1. hcp Mg, +4.5% (10-10) biaxial strain, out-of-plane dimension fixed: PBE (remark: without LO-TO splitting) top optical phonon 215 cm-1; vs experimental value: unstrained Mg (hcp, P63/mmc): highest zone-centre phonon 7.23 THz (290 K, Γ3+ mode, from force-constant fit to measured phonon data)
2. NaAs3 [R-3m]: LDA lowest optical phonon at the zone centre (negative if imaginary) -95.31 cm⁻¹
3. cubic GaP, +0.8% equibiaxial strain in (001): AM05 mean electron mass 0.32 m_e; vs experimental value: unstrained GaP (zincblende, F-43m): electron mass 0.35 m_e
4. In4SbN3 [P-43m]: PBEsol (remark: doubtful) density of states within about 0.4 eV of the Fermi level 0.268 states/eV per atom
5. VZr2N3 [P-3m1]: PET-OMat-S (machine-learned potential) lowest optical phonon at the zone centre (negative if imaginary) 134.6 cm⁻¹
6. ZnGeN2 [R-3m], -1.2% equibiaxial strain in (0001): PBEsol volume 9.3 Å³/atom; vs experimental value: unstrained ZnGeN2 (Pna21): volume 11.40 Å³/atom (diffraction)
7. RbBiS2 [R-3m]: PBEsol shear modulus (Hill average) 23.63 GPa, Young's modulus (Hill average) 59.60 GPa, elastic constant C11 76.27 GPa, elastic constant C12 21.48 GPa, elastic constant C13 27.45 GPa
8. zinc-blende InP [F-43m]: WC volume 25.3 Å³/atom; vs experimental value: volume 25.41 Å³/atom (diffraction)
9. bcc W: PBEsol bulk modulus 326 GPa; vs experimental value: bulk modulus 308 GPa (bcc, earlier compression experiment)
10. zinc-blende CdTe: PBEsol volume 34.4 Å³/atom; vs experimental value: volume 34.01 Å³/atom (diffraction)
11. HfNiGe [F-43m], -1.2% equibiaxial strain in (001): PBEsol lowest optical phonon at the zone centre (negative if imaginary) 194.7 cm⁻¹, mean lattice thermal conductivity at 300 K 20.70 W/(m K), lattice thermal conductivity across the c axis at 300 K 21.14 W/(m K), lattice thermal conductivity along the c axis at 300 K 19.83 W/(m K), mean lattice thermal conductivity at 300 K with a single isotope of each element 21.53 W/(m K)
12. Sc2AlN3 [P-3m1]: PBE volume 10.5 Å³/atom
13. Cs2AuSbCl6 [Fm-3m]: HSE06 calculated band gap 1.00 eV
14. Sr4Te3S [Pm-3m]: PBEsol mean electron mass 0.34 m_e
15. zinc-blende BP [F-43m], +0.75% uniaxial strain along [111]: PBE+D3(BJ) calculated band gap 1.20 eV; vs experimental value: unstrained BP (adamantine, F-43m): band gap 2.0 eV (300 K)
16. BAlN2 [P-4m2]: LDA calculated band gap 2.99 eV
17. HfZr3N4 [I4/mmm]: r2SCAN energy of formation -1.93 eV/atom
18. hcp Cd [P63/mmc], +0.75% biaxial strain in the (10-10) plane: PBEsol lattice constant c 5.526 Å, density 8.837 g/cm³, mean distance to the nearest neighbour 2.963 Å, shortest distance from Cd to its first shell of neighbours 2.963 Å, longest distance from Cd to its first shell of neighbours 3.257 Å, strain normal to the (10-10) plane -0.359 %; vs experimental value: unstrained Cd (P63/mmc): a = 2.979, c = 5.617 Å (293 K); unstrained Cd (hexagonal, P63/mmc): density 8.65 g/cm³ (298 K)
19. GaBPSb [P3m1], +4.5% equibiaxial strain in (0001): LDA calculated smallest direct gap 0.265 eV
20. zinc-blende AlP [F-43m], -1% equibiaxial strain in (001): PET-OMat-S (machine-learned potential) volume 20.7 Å³/atom
21. wurtzite CdS, +1.5% (0001) biaxial strain, out-of-plane dimension fixed: PBE energy relative to the unstrained cell 2.671 meV/atom, mean in-plane stress, positive in tension 1.768 GPa
22. cubic SrF2 [Fm-3m], -1.5% biaxial strain in the (110) plane: PBEsol volume 15.7 Å³/atom; vs experimental value: unstrained SrF2 (Fm-3m): volume 16.26 Å³/atom (diffraction)
23. cubic V3Si: optB88-vdW (remark: doubtful: it includes the strain energy of another functional's geometry) energy of formation -0.39 eV/atom; vs experimental value: formation enthalpy -36.9 kcal/mol (298 K)
24. LaAl2Ge2 [P-3m1]: PBEsol density 5.104 g/cm³, mean distance to the nearest neighbour 2.661 Å, lattice constant a 4.279 Å, lattice constant c 6.938 Å, mean distance from the La site to its 6 nearest neighbours 3.095 Å; vs experimental value: a = 4.297, c = 7.013 Å (diffraction)
25. hcp Y [P63/mmc]: PBE volume 32.7 Å³/atom; vs experimental value: volume 33.79 Å³/atom (diffraction)
26. rock-salt NbC [Fm-3m]: PBEsol elastic constant C44 181.7 GPa, Poisson's ratio (Hill average) 0.219, longitudinal speed of sound in a polycrystal 8.837 km/s, transverse speed of sound in a polycrystal 5.299 km/s, elastic Debye temperature 784.8 K; vs experimental value: C44 150 GPa (rock salt, single crystal), Poisson's ratio 0.21 (fcc), Debye temperature 761 K (calorimetric, per gram-atom basis, average or preferred value, low-temperature heat capacity)
27. rock-salt CaS, -0.75% equibiaxial strain in (001): GLLB-SC hole mass (harmonic mean over directions) 0.587 m_e
28. W2Si3 [I4/mmm]: WC calculated band gap 0.00 eV
29. NbZn2 [Fd-3m]: PBE density of states within about 0.2 eV of the Fermi level 0.418 states/eV per atom, shear modulus (Hill average) 104.2 GPa, Young's modulus (Hill average) 256.2 GPa, elastic constant C11 308.5 GPa, elastic constant C12 81.87 GPa, elastic constant C44 98.59 GPa
30. ZrTe [P-6m2], +2.4% uniaxial strain along [0001], other dimensions held: r2SCAN energy relative to the unstrained cell 8.275 meV/atom, uniaxial stress, positive in tension 4.454 GPa
31. KYO2 [R-3m]: PET-OMAD-S (machine-learned potential) volume 15.7 Å³/atom
32. InAlN2 [R-3m], +1% equibiaxial strain in (0001): PBEsol on HSE06 bands + SOC electron mobility at 300 K (mean over directions) 1173 cm²/(V s), electron mobility at 300 K (in the strained plane, on average) 1135 cm²/(V s), electron mobility at 300 K (normal to the strained plane) 1247 cm²/(V s), hole mobility at 300 K (mean over directions) 71.72 cm²/(V s), hole mobility at 300 K (in the strained plane, on average) 51.04 cm²/(V s), hole mobility at 300 K (normal to the strained plane) 113.1 cm²/(V s)